Calculations on the (20-21) surface of Sc3Al (P63/mmc) with r2SCAN yield a surface energy γ of 1.30 J m⁻². Calculations on ordered CdTe0.2Se0.8 (P3m1) with r²SCAN+rVV10 yield a K_0 of 51 GPa. With PBEsol, we obtain for La3ZrO (Pm-3m) a formation enthalpy of -1.09 eV atom⁻¹. With PBEsol, we obtain for AsIrLa (I41md) a magnetic moment of 0.00 μB/atom. With r2SCAN, we obtain for ordered ZnTe0.25S0.75 (R3m) a shear modulus G of 32 GPa and a modulus of elasticity of 83 GPa. With r²SCAN+rVV10, we obtain for Ir2Mg (Cmcm) a magnetic moment of 0.00 μB/atom. Calculations on KZn2(BO3)F2 (R32) with r2SCAN yield a formation enthalpy of -2.34 eV atom⁻¹. With r2SCAN, we obtain for A-lanthanum sesquioxide a mean atomic volume of 16.4 Å^3/atom. Experimentally, La2O3 (Ia-3) has a volume of 18.62 Å³/atom (diffraction). Calculations on CoPt8 (I4/mmm) with r2SCAN yield a K_0 of 260 GPa. Calculations on AgGaSSe (Cc) with AMSET without the carriers' screening of phonons (r²SCAN's bands fitted to HSE06's, with spin-orbit coupling) yield a relative contribution of polar optical phonons to electron scattering in the pure crystal at 600 K of 91 %, an AMSET peak σS² along the most favourable axis divided by σS² along the least favourable axis at equal n-type doping and 600 K of 1.1, an n-type PF_max at 600 K (AMSET, best axis) of 4.8 μW/(cm K²), an n-type electrical conductivity from AMSET at a carrier density of 10¹⁹ cm⁻³ and T = 600 K of 154 S/cm and a μ_n from AMSET at 600 K and 10¹⁹ electrons/cm³ of 96 cm² V⁻¹ s⁻¹. With r2SCAN, we obtain for tetragonal Ge3Nb5 a magnetic moment of 0.00 μB/atom. With r²SCAN+U, we obtain for nickel(II) stannate (R-3) a K_0 of 183 GPa.